Simulation summary

Compound, Space group, Case, Theory, Remark, Result, measured
GaIn2BN4, "I-42m, #121", -, GGA-PBEsol, -, formation energy from the elements -0.2 eV/atom, -
Cu2Nb, "Immm, #71", -, HSE, -, formation energy from the elements 0.2 eV/atom, -
GaCoInF6, "C2, #5", -, HSE, doubtful: two programs disagree under PBEsol, calculated band-gap energy 4.7 eV, -
BeNaKGeF6, "R3, #146", -, PET-MAD-S 1.6+D3(BJ) (machine-learned potential), -, formation energy from the elements -2.9 eV/atom, -
NiIn2Co5, "R3m, #160", under biaxial strain of +2% in the (10-10) plane, GGA-PBEsol, -, (10-10) out-of-plane strain -2.244 %, -
Rh3Zn, Imm2, -1.5% biaxial strain in the (100) plane, r²SCAN, -, cell length a 2.756 Å; unit-cell parameter b 8.492 Å; cell parameter along the c axis 4.593 Å; density ρ 11.56 g/cc; mean distance to the closest neighbouring atom 2.606 Å; d_min(Zn–first shell) 2.607 Å, -
copper cadmium tin selenide, "Pmm2, #25", shear strain of +4.5% between the [001] and [010] directions, revTPSS, -, density of electronic states g(E) within roughly 0.2 eV on either side of the Fermi level 0.083 states/eV per atom, -
CuLi8, "I4/mmm, #139", -, GGA-PBEsol, -, volume 17 Å³/atom, -
carbon ditelluride, "P4_2/mnm, #136", -, CHGNet 0.3.0+D3(BJ) (machine-learned potential), -, volume 34 Å³/atom, -
cubic perovskite lanthanum scandate, -, -, WC, -, calculated smallest direct gap 2.765 eV, LaScO3 (Pnma): band gap 6.0 eV (onset of optical conductivity)
Al2InAg3Se6, "I-4, #82", -, HSE, -, calculated band-gap energy 1.8 eV, -
Ta2HfSiC4, "P3m1, #156", -, HISS, without LO-TO splitting, maximum zone-center phonon frequency (no LO-TO splitting) 755 cm⁻¹, -